Calculated properties

r2SCAN+D4 predicts that Nb2PtTe6 [#12] has a magnetic moment of 0.00 μB per atom. DFT (r2SCAN) gives SmCuPb [P63mc] (remark: 4f moments left out) a magnetic moment of 0.00 μB per atom. r2SCAN+U predicts that pyrochlore Lu2Mn2O7 has a magnetic moment of 0.55 μB per atom. As measured, it has a saturation moment per atom of 0.4727 μB (powder, 5 K, magnetization versus field). r2SCAN+U predicts that Ni3TeO6 (nickel orthotellurate) [#146] has a magnetic moment of 0.00 μB per atom. r2SCAN+U+rVV10 predicts that VMoO5 (vanadyl molybdate) [#85] has a magnetic moment of 0.00 μB per atom. DFT (r2SCAN) predicts that BaH2 (barium hydride) [#225] has a magnetic moment of 0.00 μB per atom. DFT (r2SCAN) gives Hf6SnO13 [#2] a magnetic moment of 0.00 μB per atom. r2SCAN+U gives Mg4TiV3P16O48 [#2] (remark: the magnetic order is undecided) a magnetic moment of 0.15 μB per atom. r2SCAN+rVV10 predicts that ZnBeSe2 [P-4m2] has a magnetic moment of 0.00 μB per atom. r2SCAN+rVV10 predicts that CS2 [Cmce] has a magnetic moment of 0.00 μB per atom. DFT (r2SCAN) predicts that Pb2Hf5N4 [#187] has a magnetic moment of 0.00 μB per atom. r2SCAN+rVV10 predicts that cubic antiperovskite Ba3SnO has a magnetic moment of 0.00 μB per atom. DFT (r2SCAN) predicts that ThZr2O6 [#162] has a magnetic moment of 0.00 μB per atom. DFT (r2SCAN) predicts that ZnAlAsS [#9] has a magnetic moment of 0.00 μB per atom. DFT (r2SCAN) predicts that Ti2Fe4AlSiH [#47] has a magnetic moment of 0.00 μB per atom. r2SCAN+rVV10 gives CaSnSe2 [#74] a magnetic moment of 0.00 μB per atom. HSE06+D3 gives MgSnS2 [#62] a magnetic moment of 0.00 μB per atom. hybrid DFT (HSE06) predicts that Ba2As2O7 (barium pyroarsenate) [#62] has a magnetic moment of 0.00 μB per atom. DFT (r2SCAN) predicts that SnGe2Si [#15] has a magnetic moment of 0.00 μB per atom. DFT (r2SCAN) gives Li2WO4·H2O [#40] a magnetic moment of 0.00 μB per atom. r2SCAN+rVV10 gives Ga4Cr5Se12 [#10] (remark: the magnetic order is undecided) a magnetic moment of 0.85 μB per atom. DFT-PBEsol gives Na3Er4CuPd24O32 [R3] (remark: 4f moments left out) a magnetic moment of 0.00 μB per atom. DFT (r2SCAN) gives SrTi15C12O6 [P-31m] a magnetic moment of 0.00 μB per atom. DFT (r2SCAN) gives ScTi3Sn7SbO16 [#4] a magnetic moment of 0.00 μB per atom. DFT (r2SCAN) predicts that Ta8W6Mo2PtC8N7 [P-6m2] has a magnetic moment of 0.00 μB per atom. hybrid DFT (HSE06) predicts that Cu2NiSn [#216] has a magnetic moment of 0.00 μB per atom. DFT (r2SCAN) gives Ba2GaIrO2 [#129] a magnetic moment of 0.00 μB per atom. r2SCAN+rVV10 gives Th2N2ClF [#166] a magnetic moment of 0.00 μB per atom. DFT (r2SCAN) predicts that Ca16NiS15 [#229] has a magnetic moment of 0.00 μB per atom. hybrid DFT (HSE06) predicts that Ta3O6N [#205] has a magnetic moment of 0.00 μB per atom. DFT (r2SCAN) gives KNaTiGeO5 [#67] a magnetic moment of 0.00 μB per atom. DFT (r2SCAN) predicts that BaVO2(SeO3)F [#61] has a magnetic moment of 0.00 μB per atom.